| Compound | Symmetry | Case | Functional | Remark | Result | measured |
|---|---|---|---|---|---|---|
| monoclinic ZnSnO3 (zinc metastannate) | C2/m, monoclinic | (001) surface, t_film = 11.8 Å | PBEsol | - | mean distance to the nearest neighbour 1.949 Å; distance between the film's outermost nuclei 10.59 Å; shortest distance between two atoms 1.873 Å | - |
| tetragonal SiGe5N8 | I-4, tetragonal | - | PBEsol | - | mean electron effective mass 0.25 electron masses | - |
| tetragonal HfZrSiGeO8 | I-4m2, tetragonal | V(O)^{0} (next to 1 Si), 36-atom cell, μi = μi(pure element) | SevenNet-0 (machine-learned potential) | - | formation energy 5.69 eV | - |
| orthorhombic tridymite (SiO2) | C2221 | (110) surface, 4.4 Å film | PBE+D3(BJ) | - | ionization potential 8.35 eV | SiO2 (amorphous): ionisation energy = 9.4 eV |
| L10 NiFe | P4/mmm | (110) surface, 7.0 Å film | WC | - | net magnetic moment 1.66 μB per atom | - |
| VMoO5 | P4/n | - | rVV10 | - | volume 13.3 Å³ per atom | volume = 13.30 Å³/atom (diffraction) |
| PdAuSn2 | - | (10-10)-oriented film, thickness ≈ 15 Å, In substituted for the outermost Sn | r2SCAN | - | work function 3.99 eV | - |
| (11-20) rhombohedral PTaC2 surface | R3m, rhombohedral | t_film = 15.2 Å | PBEsol | doubtful: the cells may differ in a second way, such as a distortion that only some of them made, so their differences needn't come from the stated change | surface energy 0.93 J/m² | - |
| ZrRuP | P31m | neutral Ru-on-P antisite (next to 6 Ru and 3 Zr), 27-atom cell | PBE | - | density of states within about 0.4 eV of the Fermi level 0.510 states/eV per atom | - |
| (100) tetragonal Ga2S2Te surface | I4_1md, tetragonal | t_film = 14.5 Å | r2SCAN+rVV10 | - | electron affinity 3.57 eV | - |
| Sc6InGaAl4N12 | P-1 | - | PBEsol | - | calculated band gap 1.04 eV | - |
| (010) orthorhombic BaPd2SbBi surface | Pmm2, orthorhombic | t_film = 7.3 Å | PBE | - | surface energy 0.62 J/m² | - |
| alpha-germanium selenide | - | - | LDA | - | calculated smallest direct gap 0.859 eV | smallest direct gap = 1.15 eV (single crystal, room-temperature absorption) |
| ZrNiAl | P-62m | (10-10) surface, 11.9 Å film | PBE | - | mean distance to the nearest neighbour 2.557 Å; distance between the film's outermost nuclei 10.51 Å; shortest distance between two atoms 2.451 Å | - |
| tetragonal Ba3HfPb2O9 | P4/mmm, tetragonal | V(O)^{0} (site 4 of 4), supercell size: 30 atoms | PBEsol | doubtful: the average over energy may be far from the value at the Fermi level itself, and can even change the other way | density of states within about 0.4 eV of the Fermi level 0.058 states/eV per atom | - |
| rhombohedral Mg2TiGeO6 | R3, rhombohedral | Ga(Ti), 1 out of 4 | PBE | - | net spin moment of the cell 0.998 μB; largest spin moment on one atom 0.060 μB | - |
| (100) orthorhombic InGaSb2 surface | Pmn2_1, orthorhombic | t_film = 6.6 Å | HSE06 | - | ionization potential 5.27 eV | - |
| monoclinic Sc3InSi4O14 | C2, monoclinic | - | SevenNet-l3i5 (machine-learned potential) | - | formation energy -2.93 eV per atom | - |
| α-quartz GeO2 | P3221 | neutral Ge vacancy, 27-atom cell, Ge-rich | LDA | doubtful: it includes the strain energy of another functional's geometry | formation energy 11.93 eV | - |
| (110) monoclinic K6Cl5Br surface | P2/m, monoclinic | t_film = 7.9 Å | HSE06 | - | calculated band gap 4.52 eV | - |
| (111) L12 PtAu3 surface | - | t_film = 7.0 Å | SevenNet-l3i5 (machine-learned potential) | - | surface energy 1.04 J/m² | - |
| cubic Se (selenium) | Pm-3m, cubic | - | r2SCAN+D4 | - | volume 22.0 Å³ per atom | Se (P21/c): volume = 29.25 Å³/atom (150 K, diffraction) |
| Pt3Pd2 | C2/m | (001) surface, 13.1 Å film | EAM (force field) | - | surface energy 2.03 J/m² | - |
| orthorhombic ZrAs2 (zirconium diarsenide) | Pnma, orthorhombic | Bi(As) (7-fold site), 1 out of 16 | PBE | - | density of states within about 0.4 eV of the Fermi level 0.211 states/eV per atom | - |
| rhombohedral Li2NbVF6 | R3, rhombohedral | - | PBEsol | doubtful | formation energy -2.22 eV per atom | - |
| (100) tetragonal Cu2AlN2I surface | I-4m2, tetragonal | t_film = 5.7 Å | PBE | - | surface energy 0.63 J/m² | - |
| trigonal Hf4ZrTi3S16 | P-3m1, trigonal | - | MACE-MPA-0+D3(BJ) (machine-learned potential) | - | volume 20.8 Å³ per atom | - |
| monoclinic TiW4 | C2/m, monoclinic | - | r2SCAN | - | density of states within about 0.2 eV of the Fermi level 0.607 states/eV per atom | - |
| (100) tetragonal HgMg4Te5 surface | I-4, tetragonal | t_film = 20.4 Å | PBEsol | - | surface energy 0.49 J/m² | - |
| ZnSe (zinc selenide) | - | (110)-oriented film, thickness ≈ 12 Å, Te substituted for the outermost Se | PBEsol | - | ionization potential 5.07 eV | - |
| (11-20) trigonal Cd2Zn2S3Te surface | P3m1, trigonal | t_film = 8.1 Å | PBEsol+D3 | - | calculated band gap 1.57 eV | - |
| cubic Ta4CP3 | Pm-3m, cubic | - | LDA | - | calculated band gap 0.00 eV | - |